Computed values

PBEsol+SOC run on tetragonal WO₃ [P4/nmm, #129], Fe_W defect, dopant: Fe, 12.5% finished: total spin magnetic moment of the cell = 3.904 μB, largest on-site spin moment = 1.788 μB, maximum absolute local orbital moment = 0.025 μB
DFT-PBEsol run on orthorhombic PbCl₂(001), 19.9 Å thin film finished: specific surface energy = 0.32 J/m²
r²SCAN+rVV10 run on monoclinic Sr₃Al₂As₄ [C2/c, #15], Ni_Al defect, sublattice concentration 1/8 (remark: doubtful: it includes the strain energy of another functional's geometry) finished: substitution energy E_sub = 2.20 eV
DFT-PBEsol run on tetragonal YAgIn₅ [P4/mmm, #123], Cu_Ag defect, sublattice concentration 1/4 finished: D(E) averaged from about 0.4 eV below to about 0.4 eV above E_F = 0.422 states/eV per atom
DFT-r2SCAN run on B20 MnSi finished: total magnetic moment per atom = 0.97 μ_B/atom; vs measured: saturation moment per atom 0.2 μB (cubic B20, single crystal, SQUID magnetometry)
DFT-r2SCAN run on HfV2MoO10 [Pmn21], Ti substituting for V (site 2 of 2), 1 in 4 finished: lattice parameter along the a axis = 5.615 angstrom, unit-cell parameter b = 12.03 angstrom, c = 7.078 angstrom, average of the 4 shortest interatomic distances from the doping site = 1.798 angstrom, volumetric strain based on volume per atom = 1.761 %
DFT-PBEsol run on monoclinic Ga₆N₅As [Cm, #8], V_Ga⁰ defect (site 2 of 6), 24-atom host supercell (remark: doubtful: a label or description may not fit the structure that was computed) finished: D(E) averaged from about 0.4 eV below to about 0.4 eV above E_F = 0.195 states/eV per atom
PET-OMat-S (machine-learned potential) run on tetragonal Hf₅Bi₄ [I4/m, #87] finished: formation energy per atom = -0.14 eV/atom